With hybrid DFT (HSE06), we obtain for MgSeO3 (magnesium selenite) [Pnma] a calculated smallest direct gap of 6.002 eV.
Calculations on BaS3 [Aea2] with HISS yield a calculated smallest direct gap of 2.652 eV. In experiments on BaS3 (P-421m), the optical gap is 2.6 eV (give or take 0.1, at room temperature, from a Tauc plot of transmittance, on a polycrystalline film).
With hybrid DFT (HSE06), we obtain for an Ag2SiS3(100) slab [Cmc21] (17.1 Å slab) a calculated smallest direct gap of 2.789 eV.
Calculations on Hf2TiSiC4 [P3m1] with hybrid DFT (HSE06) yield a calculated smallest direct gap of 1.806 eV.
With hybrid DFT (HSE06), we obtain for AgZnAsO4 [I-4] a calculated smallest direct gap of 3.460 eV.
Calculations on a Cu2HgSiSeTe3(010) slab [Cm] (12.8 Å slab) with OFR2 (remark: doubtful: the cells may differ in a second way, such as a distortion that only some of them made, so their differences needn't come from the stated change) yield a calculated smallest direct gap of 0.453 eV.
Calculations on RhSeI [P21/m] with rev-vdW-DF2 yield a calculated smallest direct gap of 0.681 eV.
Calculations on Zn3S2Se [Cmc21] with r2SCAN+SOC yield a calculated smallest direct gap of 2.311 eV.
Calculations on CaHgO2 [R-3m] with HSE12 yield a calculated smallest direct gap of 4.705 eV.
With DFT (r2SCAN), we obtain for a FrCdI3(001) slab [C2/m] (12.2 Å slab) a calculated smallest direct gap of 3.525 eV.
Calculations on the (010) face of AgGaS2 (silver gallium sulfide) [Pmn21] (15.8 Å slab) with hybrid DFT (HSE06) yield a calculated smallest direct gap of 0.983 eV. As measured, bulk AgGaS2 (I-42d) has a band gap of 2.64 eV (optical absorption edge).
With hybrid DFT (HSE06), we obtain for a CaAuSb(10-10) slab [P63mc] (16.1 Å slab) a calculated smallest direct gap of 0.450 eV.